Calculated properties

Q: What does LDA give for rock-salt HfN in Fm-3m (at 10 GPa)?
A: The density of states within about 0.2 eV of the Fermi level is 0.285 states/eV per atom, the mean Fermi velocity is 11.41 10⁵ m/s, the shear modulus (Hill average) is 195.0 GPa, the Young's modulus (Hill average) is 493.8 GPa, the elastic constant C11 is 793.1 GPa and the elastic constant C12 is 131.2 GPa.
Experiment gives HfN (Fm-3m) at ambient pressure a C12 of 119 GPa (295 K, neutron scattering). Experiment gives HfN (rock salt, Fm-3m) at ambient pressure a shear modulus of 174 GPa, a Young's modulus of 411 GPa and a C11 of 679 GPa.

Q: What does LDA give for L12 ScPd3 in Pm-3m?
A: The density of states within about 0.2 eV of the Fermi level is 0.709 states/eV per atom and the mean Fermi velocity is 3.597 10⁵ m/s.

Task: estimate the PBE result for CoNiGeSi in Pm (-1.6% uniaxial strain along [100]).
Answer: density of states within about 0.2 eV of the Fermi level 0.337 states/eV per atom, energy relative to the unstrained cell 0.892 meV/atom and uniaxial stress, positive in tension -1.542 GPa

Task: estimate the PBEsol result for SrFe2GeO6 in P4/mmm (pressure: 2 GPa).
Answer: density of states within about 0.2 eV of the Fermi level 0.238 states/eV per atom, spin polarisation near the Fermi level -30.46 % and largest spin moment on one atom 2.347 μB